{"compound": "LaMn2Al5", "space_group": "I4/mmm", "method": "r2SCAN meta-GGA", "mean atomic volume [Å³ per atom]": 18}
{"compound": "HfSn2PtSe8", "space_group": "P2/m", "method": "HSE06+D3", "mass density [g/cm3]": 6.712, "⟨d_NN⟩ [angstrom]": 2.583, "lattice constant a [angstrom]": 6.303, "cell parameter along the b axis [angstrom]": 7.449, "c [angstrom]": 6.548, "β angle of the conventional unit cell [°]": 90.54}
{"compound": "HgS", "space_group": "P63/mmc", "method": "vdW-DF3-opt1", "mean atomic volume [Å³ per atom]": 21, "observed": "HgS (F-43m): volume 25.05 Å³/atom (diffraction)"}
{"compound": "CoMoAs2", "space_group": "P63/mmc", "method": "HSE06 hybrid DFT", "bulk modulus [GPa]": 195}
{"compound": "PdCo3GeSi3", "space_group": "R3", "system": "5 GPa", "method": "r2SCAN meta-GGA", "mean atomic volume [Å³ per atom]": 11}
{"compound": "Cr2Co3Ir3", "space_group": "Fmmm", "system": "uniaxial strain ε = +2.25% along [100]", "method": "DFT (PBEsol)", "remark": "doubtful", "computed band-gap energy [eV]": 0.0}
{"compound": "WRu8", "space_group": "I4/mmm", "method": "GFN1-xTB (tight binding)", "mean atomic volume [Å³ per atom]": 14}
{"compound": "SnCd5Se3TeS2", "space_group": "Cm", "system": "+4.5% shear deformation between [010] and [100]", "method": "DFT (PBEsol)", "density of states N(E) averaged over approximately E_F ± 0.4 eV [states/eV per atom]": 0.109, "E(ε) − E(0) [meV atom⁻¹]": 5.085, "tangential stress [GPa]": 1.565}
{"compound": "MgY3Al2", "space_group": "P4/mmm", "method": "DFT (PBEsol)", "C33 [GPa]": 73.49, "C44 [GPa]": 64.47, "VRH Poisson's ratio": 0.253, "speed of sound (longitudinal, polycrystalline) [km s⁻¹]": 5.133, "v_t (polycrystal) [km s⁻¹]": 2.950, "θ_D from the mean sound velocity [K]": 338.8}
{"compound": "La2Cu2O5", "space_group": "Pbam", "system": "+1.6% biaxial strain in the (100) plane, other dimensions held", "method": "PET-MAD-S 1.6 (machine-learned potential)", "E(ε) − E(0) [meV atom⁻¹]": 5.284, "mean in-plane stress σ_∥ (positive = tensile) [GPa]": 4.160}
{"compound": "Ta3Ru4Zn", "space_group": "R-3m", "method": "optB86b-vdW", "remark": "doubtful: it includes the strain energy of another functional's geometry", "E_form [eV per atom]": -0.4}
{"compound": "Ti5Ga", "space_group": "Cmmm", "system": "lattice parameters set to Ti5Sn values", "method": "r2SCAN+SOC", "density of states N(E) averaged over approximately E_F ± 0.2 eV [states/eV per atom]": 1.307}